{"compound": "Mn4Ni4PtGa", "space_group": "R-3m", "method": "r²SCAN", "E_form [eV per atom]": -0.38}
{"compound": "orthorhombic LaIrSi2", "space_group": "No. 63", "method": "r²SCAN", "shear modulus G [GPa]": 55, "tensile modulus [GPa]": 144}
{"compound": "M'-type yttrium tantalate", "lab value": "optical gap = 5.1 eV (at an unstated temperature, from absorption and luminescence, on a powder)", "method": "DD-RSH-CAM with spin-orbit coupling", "theoretical bandgap energy [eV]": 6.95}
{"compound": "CaSnO3", "space_group": "Pnma", "method": "GGA-PBE", "total magnetic moment per atom [μB/atom]": 0.00}
{"compound": "triclinic RuBr2Cl6", "space_group": "No. 2", "method": "optB86b-vdW", "E_form [eV per atom]": -0.45}
{"compound": "rhombohedral Mn7Cl12", "space_group": "No. 166", "method": "r²SCAN+U+rVV10", "remark": "the magnetic order is undecided", "total magnetic moment per atom [μB/atom]": 1.32}
{"compound": "hexagonal GST", "space_group": "No. 164", "lab value": "optical gap = 0.5 eV (hexagonal)", "method": "r²SCAN+D4", "theoretical bandgap energy [eV]": 0.35}
{"compound": "triclinic Be2As2O7", "space_group": "No. 1", "method": "r²SCAN+rVV10", "E_form [eV per atom]": -1.92}
{"compound": "tetragonal CoCl2·2H2O", "space_group": "No. 119", "lab value": "CoH4Cl2O2 (C2/m): volume = 12.24 Å³/atom (298 K, diffraction)", "method": "r²SCAN", "cell volume per atom [Å3/atom]": 11.6}
{"compound": "monoclinic LiAlSi2O6", "space_group": "No. 15", "lab value": "bulk modulus = 144 GPa (spodumene HT-C2/c)", "method": "r²SCAN", "compression modulus [GPa]": 147}
{"compound": "orthorhombic CrNiRh", "space_group": "No. 44", "method": "r²SCAN", "total magnetic moment per atom [μB/atom]": 0.00}
{"compound": "rhombohedral LaGaO3", "space_group": "R-3c", "method": "an optimally tuned hybrid (PBE-based)", "tuned short-range exact-exchange admixture [%]": 24.3, "spread of the Wannier function used for tuning [Å²]": 1.51}
{"compound": "tetragonal scandium arsenate", "space_group": "No. 88", "system": "no spin", "method": "r²SCAN", "compression modulus [GPa]": 177}
{"compound": "tetragonal HfTiNi2Ir4", "space_group": "No. 139", "method": "r²SCAN", "cell volume per atom [Å3/atom]": 14.0}
{"compound": "rhombohedral Tl2BrCl", "space_group": "No. 166", "method": "HSE06, on r²SCAN+rVV10's cells", "pressure coefficient of the HSE06 band gap [meV per GPa]": -193.3}
{"compound": "tetragonal KFeSb", "space_group": "No. 129", "method": "r²SCAN+rVV10", "ρ_calc [g/cm^3]": 4.46, "energy above the lowest-energy combination of other phases [meV/atom]": 171, "cohesive energy of the solid [eV per atom]": 3.09}
{"compound": "LiSO3F", "space_group": "P1", "method": "r²SCAN", "ρ_calc [g/cm^3]": 1.76, "energy above the lowest-energy combination of other phases [meV/atom]": 33, "cohesive energy of the solid [eV per atom]": 4.21}
{"compound": "tetragonal YBiO2Cl2", "space_group": "No. 99", "method": "HSE", "theoretical minimum vertical gap between the valence and conduction bands [eV]": 4.06}
{"compound": "tetragonal CsKLi2Cl4", "space_group": "No. 82", "method": "r²SCAN+rVV10", "ρ_calc [g/cm^3]": 2.52, "energy above the lowest-energy combination of other phases [meV/atom]": 55, "cohesive energy of the solid [eV per atom]": 3.44}
{"compound": "Bi2MgSe4", "space_group": "R-3m", "system": "gap: HSE06, wavelength: 589, thickness: 500", "method": "r²SCAN+rVV10 with independent particles and HSE06's gap, at 589 nm", "n at 589 nm": 4.36, "birefringence at 589 nm": 0.245}
{"compound": "orthorhombic CaAuIn", "space_group": "No. 62", "method": "r²SCAN", "E_form [eV per atom]": -0.77}
{"compound": "RbLaTa2O7", "space_group": "P4/mmm", "lab value": "optical gap = 3.88 eV (roughly, at an unstated temperature, from a Tauc plot, on a powder)", "method": "r²SCAN+rVV10", "theoretical bandgap energy [eV]": 2.84}
{"compound": "tetragonal YbOI", "space_group": "No. 129", "method": "PBEsol with Hubbard-I f levels", "theoretical band gap in the Hubbard-I approximation (zero or set by a 4f level) [eV]": 3.2}
{"compound": "double perovskite barium nickel tungstate", "method": "r²SCAN+U", "ρ_calc [g/cm^3]": 7.70, "energy above the lowest-energy combination of other phases [meV/atom]": -31}